formula, symmetry, functional, remark, result, measured
Ag₂CoAl, Fm3̄m, MACE-MPA-0 (machine-learned potential), -, elastic constant C11 117.5 GPa; elastic constant C12 124.4 GPa; elastic constant C44 85.23 GPa, -
Cu, -, PBE, doubtful, elastic constant C11 174.5 GPa; Poisson's ratio (Hill average) 0.338; longitudinal speed of sound in a polycrystal 4.847 km/s, "C11 = 166.1 GPa (fcc, single crystal, 298 K, adiabatic), Poisson's ratio = 0.35 (298 K), longitudinal speed of sound = 4760 m/s (fcc)"
W₄Ti₃, I4mm, MACE-MPA-0 (machine-learned potential), -, elastic constant C11 259.7 GPa; elastic constant C12 143.1 GPa; elastic constant C13 108.5 GPa; elastic constant C33 271.8 GPa; elastic constant C44 19.56 GPa, -
CoAgAl, F4̄3m, EAM (force field), not the ground state, elastic constant C11 93.22 GPa; elastic constant C12 99.20 GPa; elastic constant C44 -31.94 GPa, -
Pd, I4/mmm, SevenNet-l3i5 (machine-learned potential), doubtful: the cell is unstable against strain in DFT, elastic constant C11 122.1 GPa; elastic constant C12 160.2 GPa; elastic constant C13 134.1 GPa; elastic constant C33 190.4 GPa; elastic constant C44 72.32 GPa, -
LaLuO3, P3m1, PBE, doubtful: the cell is unstable against strain in DFT, elastic constant C11 205.4 GPa; elastic constant C12 141.2 GPa; elastic constant C13 77.26 GPa; elastic constant C33 141.6 GPa; elastic constant C44 62.26 GPa, -
AgSe, F4̄3m, SevenNet-0 (machine-learned potential), -, elastic constant C11 45.31 GPa; elastic constant C12 49.79 GPa; elastic constant C44 -4.24 GPa, -
CuAl, Pm-3m, PBEsol, doubtful: the cell is unstable against strain in DFT, elastic constant C11 115.0 GPa; elastic constant C12 135.6 GPa; elastic constant C44 52.97 GPa, -
Pb, Im-3m, PET-OMat-S (machine-learned potential), doubtful: the cell is unstable against strain in DFT, elastic constant C11 35.21 GPa; elastic constant C12 44.54 GPa; elastic constant C44 17.33 GPa, -
LuNbN₂F₂, P4̄m2, PET-MAD-S 1.6 (machine-learned potential), -, elastic constant C11 277.0 GPa; elastic constant C12 180.3 GPa; elastic constant C13 59.49 GPa; elastic constant C33 218.0 GPa; elastic constant C44 -129.0 GPa, -
rock-salt CrN, Fm-3m, PBEsol, not the ground state; doubtful, elastic constant C11 417.8 GPa; Poisson's ratio (Hill average) 0.289; longitudinal speed of sound in a polycrystal 6.973 km/s, "CrN (Fm-3m): C11 = 540 GPa (film, X-ray diffraction strain analysis of a polycrystalline coating), Poisson's ratio = 0.22 (film)"
ZrSi5N8, I-4, PBE, doubtful: the cell is unstable against strain in DFT, elastic constant C11 218.6 GPa; elastic constant C12 290.2 GPa; elastic constant C13 173.5 GPa; elastic constant C33 253.6 GPa; elastic constant C44 111.1 GPa, -
Zr3C2, P63/mmc, PET-MAD-S 1.6 (machine-learned potential), -, elastic constant C11 279.0 GPa; elastic constant C12 59.59 GPa; elastic constant C13 56.38 GPa; elastic constant C33 293.2 GPa; elastic constant C44 -32.17 GPa, -
Ni₂MnHg, Fm3̄m, PBEsol, doubtful: the cell is unstable against strain in DFT, elastic constant C11 133.7 GPa; elastic constant C12 173.6 GPa; elastic constant C44 80.16 GPa, -
Sn₂SbAuSe₅, P3m1, PET-OMAD-S (machine-learned potential), -, elastic constant C11 54.68 GPa; elastic constant C12 69.22 GPa; elastic constant C13 48.64 GPa; elastic constant C33 73.03 GPa; elastic constant C44 0.95 GPa, -
LaBiSc₂O₆, P3m1, SevenNet-l3i5 (machine-learned potential), -, elastic constant C11 155.7 GPa; elastic constant C12 140.5 GPa; elastic constant C13 69.95 GPa; elastic constant C33 117.6 GPa; elastic constant C44 44.69 GPa, -
TaNb3, Fm-3m, MACE-MPA-0 (machine-learned potential), -, elastic constant C11 229.3 GPa; elastic constant C12 133.2 GPa; elastic constant C44 -3.99 GPa, -
Tl₃AsO₃, R3m, PBEsol, doubtful: the cell is unstable against strain in DFT, elastic constant C11 20.99 GPa; elastic constant C12 30.02 GPa; elastic constant C13 11.93 GPa; elastic constant C33 38.69 GPa; elastic constant C44 -5.09 GPa, -
PbZnSe₂, P3m1, PET-MAD-S 1.6+D3(BJ) (machine-learned potential), -, elastic constant C11 55.23 GPa; elastic constant C12 27.29 GPa; elastic constant C13 16.70 GPa; elastic constant C33 55.57 GPa; elastic constant C44 -125.3 GPa, -
HgBe3S3Se, P3m1, SevenNet-0 (machine-learned potential), -, elastic constant C11 80.85 GPa; elastic constant C12 38.16 GPa; elastic constant C13 57.79 GPa; elastic constant C33 124.2 GPa; elastic constant C44 -0.64 GPa, -
CaB12Si, P4/mmm, SevenNet-l3i5 (machine-learned potential), -, elastic constant C11 328.4 GPa; elastic constant C12 52.32 GPa; elastic constant C13 56.08 GPa; elastic constant C33 350.9 GPa; elastic constant C44 -22.42 GPa, -
Mn₄PtNi₅, P4/mmm, PET-OMat-S (machine-learned potential), -, elastic constant C11 182.9 GPa; elastic constant C12 193.8 GPa; elastic constant C13 168.2 GPa; elastic constant C33 193.9 GPa; elastic constant C44 100.1 GPa, -
MnCoNi2, F-43m, SevenNet-l3i5 (machine-learned potential), -, elastic constant C11 177.9 GPa; elastic constant C12 189.2 GPa; elastic constant C44 144.8 GPa, -
AuAlS2, P-3m1, MACE-MPA-0 (machine-learned potential), -, elastic constant C11 104.5 GPa; elastic constant C12 74.24 GPa; elastic constant C13 77.41 GPa; elastic constant C33 163.5 GPa; elastic constant C44 -103.1 GPa, -
IrPt, Pm3̄m, MACE-MPA-0 (machine-learned potential), doubtful: the cell is unstable against strain in DFT, elastic constant C11 125.0 GPa; elastic constant C12 363.6 GPa; elastic constant C44 140.8 GPa, -
InSb, -, CHGNet 0.3.0 (machine-learned potential), -, elastic constant C11 38.84 GPa; elastic constant C12 39.44 GPa; elastic constant C44 -0.41 GPa, "C11 = 66.2 GPa, C12 = 36.45 GPa (zincblende), C44 = 30.2 GPa (ZnS type, single crystal, adiabatic)"
VZrCN, P3m1, SevenNet-0 (machine-learned potential), -, elastic constant C11 396.9 GPa; elastic constant C12 188.0 GPa; elastic constant C13 173.8 GPa; elastic constant C33 599.3 GPa; elastic constant C44 -5.99 GPa, -
Al₆NP₃Sb₂, P3m1, PET-OMAD-S (machine-learned potential), -, elastic constant C11 64.38 GPa; elastic constant C12 97.85 GPa; elastic constant C13 49.19 GPa; elastic constant C33 156.5 GPa; elastic constant C44 23.21 GPa, -
B2 AuMn, Pm3̄m, PBEsol, not the ground state, elastic constant C11 150.2 GPa; elastic constant C12 125.4 GPa; elastic constant C44 77.20 GPa; Poisson's ratio (Hill average) 0.370; longitudinal speed of sound in a polycrystal 3.747 km/s; transverse speed of sound in a polycrystal 1.704 km/s, -
CoRu₂Si₆, P3̄m1, SevenNet-l3i5 (machine-learned potential), -, elastic constant C11 152.0 GPa; elastic constant C12 133.9 GPa; elastic constant C13 147.9 GPa; elastic constant C33 282.0 GPa; elastic constant C44 70.81 GPa, -
Cd₂AsCl, P3m1, PBE, doubtful, elastic constant C11 47.43 GPa; elastic constant C12 45.30 GPa; elastic constant C13 12.99 GPa; elastic constant C33 25.74 GPa; elastic constant C44 5.54 GPa; shear modulus (Hill average) 4.00 GPa, -
NiPt, Pm3̄m, PBEsol, doubtful: the cell is unstable against strain in DFT, elastic constant C11 205.3 GPa; elastic constant C12 280.4 GPa; elastic constant C44 156.7 GPa, -